Computed values

Q: What does DFT (LDA) give for barium tin titanium oxide (BaSnTi2O6) in No. 25?
A: The calculated band gap is 1.3 eV.

Q: What does PBE0@PBE give for cesium lead tin iodide (CsPbSnI5) in No. 69 (under uniaxial strain of +1% in the [010] direction, other dimensions fixed)?
A: The calculated band gap is 3.1 eV.

Experiment gives Ag2Ta4O11 (R-3c) a band gap of 3.9 eV (powder).
Q: What does DFT-HSE06 give for Ag2Ta4O11 in R-3c?
A: The calculated band gap is 4.1 eV.

Task: estimate the HSE06@PBE result for alarsite (aluminum arsenate).
Answer: calculated band gap 5.8 eV

Q: What does HSE06@PBE give for ordered Cd0.5Zn0.5Br2 in No. 10?
A: The calculated band gap is 3.9 eV.

Q: What does B3LYP give for ordered Ge0.75Si0.25 in No. 160 (sheared by +3.6% between the [0001] and [11-20] axes)?
A: The calculated band gap is 1.2 eV.

In the lab, SiO2 (phase not stated) shows a band gap of 9.0 eV (300 K).
Q: What does PBE0 give for silica in No. 141?
A: The calculated band gap is 8.7 eV.

In the lab, SnSSe (alloy, P-3m1) shows a band gap of 1.59 eV (nanostructure, diffuse reflectance).
Task: estimate the HSE06@PBE result for Janus SnSSe in P3m1 (-1.2% biaxial strain in the (0001) plane).
Answer: calculated band gap 1.4 eV

Task: estimate the PBE0 result for Al3As2P in No. 156 (at 1 gigapascals).
Answer: calculated band gap 2.8 eV

Q: What does WC give for TiPtSi2 in P21/m (+0.75% biaxial strain in the (001) plane)?
A: The calculated band gap is 0.0 eV.

Task: estimate the DFT (LDA) result for CoAgCu2 in Pmm2.
Answer: calculated band gap 0.0 eV

Q: What does DFT-r2SCAN give for Ge2Si3Sn in No. 44 ((001) plane strained biaxially by +1.2%)?
A: The calculated band gap is 0.3 eV.